Computed values

1. half-Heusler zirconium nickel tin (F-43m): WC calculated smallest direct gap 0.884 eV [experimental value: smallest direct gap = 1.0 eV (half-Heusler, single crystal, optical reflectivity with Kramers-Kronig analysis)]
2. Cu2ZnSnS4 (copper zinc tin sulfide) (I-4): HSE06 hybrid DFT calculated smallest direct gap 1.137 eV
3. Y3Sc3InN7 (yttrium scandium indium nitride) (R3m), (0001) plane strained biaxially by -0.75%: r2SCAN meta-GGA calculated smallest direct gap 1.236 eV
4. Mo4S7Se (Cm), +1% uniaxial strain along [010]: HSE06@PBE calculated smallest direct gap 1.897 eV
5. Sc3Ga2N5 (I4/mmm): HSE06 hybrid DFT calculated smallest direct gap 1.567 eV
6. ordered Cd0.75Zn0.25S (Cm), -1.2% uniaxial strain parallel to [100]: DFT (PBEsol) calculated smallest direct gap 1.226 eV
7. GaAlN2 (P4/mmm), -1% uniaxial strain along [001]: GW (G0W0 from PBE) calculated smallest direct gap 2.848 eV
8. ScGaO3 (scandium gallium oxide) (R3c), -2% uniaxial strain parallel to [0001]: GW (G0W0 from PBE) calculated smallest direct gap 5.664 eV
9. SnSiC2 (P3m1), -1.5% uniaxial strain along [1-100]: DFT (PBEsol) calculated smallest direct gap 1.905 eV
10. LiAuRe2O8 (lithium gold rhenium oxide) (I-4): revPBE calculated smallest direct gap 1.232 eV
11. ordered Al0.75Ga0.25N (C2/m), under an applied pressure of 6 GPa: mBJ calculated smallest direct gap 4.667 eV [experimental value: Al0.75Ga0.25N (alloy, wurtzite, P63mc): band gap = 5.25 eV (film, 300 K, deep-UV photoluminescence)]
12. InAlN2 (P3m1), +1.5% uniaxial strain along [0001], other dimensions held: DFT (PBE) calculated smallest direct gap 0.456 eV [experimental value: Al0.5In0.5N (alloy, wurtzite, P63mc): optical gap = 2.56 eV (film, sputtered on sapphire, degenerate n-type 10^20-10^21 cm-3, Burstein-Moss shifted)]